Computed values

At the r2SCAN level, orthorhombic Fe1 K1 O2 (Fdd2) shows a highest magnetic moment on any atom of 3.58 μ_B, a μ_0M of 0.00 T and a ferromagnetic stabilization energy relative to the lowest competing magnetic order of -253 meV per magnetic atom. Measurements on Fe1 K1 O2 (Pbca) find an ordered moment of 3.91 μB (for Fe). At the r²SCAN+U level, orthorhombic Cu1 Mn1 O4 Si1 (Pnma) (remark: the magnetic order is undecided) shows a highest magnetic moment on any atom of 4.11 μ_B, a μ_0M of 0.59 T, an unsigned degree of spin polarisation at E_F of 100 % and a ferromagnetic stabilization energy relative to the lowest competing magnetic order of -27 meV per magnetic atom. According to r²SCAN+U, rhombohedral Cu1 Fe1 O6 Ru2 (R3) has a highest magnetic moment on any atom of 3.80 μ_B, a μ_0M of 0.11 T, an unsigned degree of spin polarisation at E_F of 100 % and a ferromagnetic stabilization energy relative to the lowest competing magnetic order of -21 meV per magnetic atom. According to r²SCAN+U, Sr2CrOsO6 (C2/m) has a highest magnetic moment on any atom of 2.25 μ_B, a μ_0M of 0.00 T and a ferromagnetic stabilization energy relative to the lowest competing magnetic order of -221 meV per magnetic atom. Measurements on Sr2CrOsO6 (R-3) find an ordered moment of 2.03 μB (for Cr, 2 K, neutron powder diffraction) and a saturation moment per atom of 0.022 μB (polycrystal, 4.5 K, vibrating-sample magnetometry up to 35 T). According to r²SCAN+U, monoclinic Li8 Mn3 O15 Ti4 (Cm) has a highest magnetic moment on any atom of 3.83 μ_B, a μ_0M of 0.00 T and a ferromagnetic stabilization energy relative to the lowest competing magnetic order of -261 meV per magnetic atom. According to r²SCAN+U, orthorhombic Fe1 O2 Zn1 (Pna2₁) has a highest magnetic moment on any atom of 3.29 μ_B, a μ_0M of 0.00 T and a ferromagnetic stabilization energy relative to the lowest competing magnetic order of -28 meV per magnetic atom. At the r²SCAN+U level, triclinic Ag2 Mn3 O14 P4 (P-1) shows a highest magnetic moment on any atom of 4.28 μ_B, a μ_0M of 0.00 T and a ferromagnetic stabilization energy relative to the lowest competing magnetic order of -3 meV per magnetic atom. At the r²SCAN+U level, tetragonal Ba1 Co1 In1 O4 (I4/mcm) (remark: the magnetic order is undecided) shows a highest magnetic moment on any atom of 1.71 μ_B, a μ_0M of 0.00 T and a ferromagnetic stabilization energy relative to the lowest competing magnetic order of 0.0 meV per magnetic atom. According to r²SCAN+rVV10, triclinic Nb1 S5 Y2 (P1) (remark: the magnetic order is undecided) has a highest magnetic moment on any atom of 0.61 μ_B, a μ_0M of 0.00 T, an unsigned degree of spin polarisation at E_F of 0.00 % and a ferromagnetic stabilization energy relative to the lowest competing magnetic order of -2 meV per magnetic atom. At the r2SCAN level, hexagonal B3 Fe7 (P6₃mc) shows a highest magnetic moment on any atom of 2.52 μ_B, a μ_0M of 1.97 T, an unsigned degree of spin polarisation at E_F of 13 % and a ferromagnetic stabilization energy relative to the lowest competing magnetic order of 149 meV per magnetic atom. According to PBEsol, orthorhombic Be1 Cr2 N3 (Cmc2₁) has a highest magnetic moment on any atom of 0.83 μ_B, a μ_0M of 0.00 T and an unsigned degree of spin polarisation at E_F of 0.00 %. At the r²SCAN+U level, monoclinic Mg3 O8 Ti3 (C2/c) shows a highest magnetic moment on any atom of 0.63 μ_B, a μ_0M of 0.00 T and a ferromagnetic stabilization energy relative to the lowest competing magnetic order of -2 meV per magnetic atom. At the r2SCAN level, tetragonal Pd21 V4 (I4/m) shows a highest magnetic moment on any atom of 1.68 μ_B, a μ_0M of 0.21 T, an unsigned degree of spin polarisation at E_F of 49 % and a ferromagnetic stabilization energy relative to the lowest competing magnetic order of 20 meV per magnetic atom. According to r²SCAN+U+rVV10, triclinic Bi2 Ni1 O5 (P1) has a highest magnetic moment on any atom of 1.66 μ_B, a μ_0M of 0.00 T and a ferromagnetic stabilization energy relative to the lowest competing magnetic order of -51 meV per magnetic atom. At the r²SCAN+rVV10 level, monoclinic Cd1 Ce1 H7 Sc1 (Cm) (remark: the magnetic order is undecided) shows a highest magnetic moment on any atom of 0.90 μ_B, a μ_0M of 0.00 T and an unsigned degree of spin polarisation at E_F of 4 %. According to r2SCAN, CrIrPt2 (P4/mmm) has a highest magnetic moment on any atom of 2.86 μ_B, a μ_0M of 0.51 T, an unsigned degree of spin polarisation at E_F of 54 % and a ferromagnetic stabilization energy relative to the lowest competing magnetic order of 66.6 meV per magnetic atom.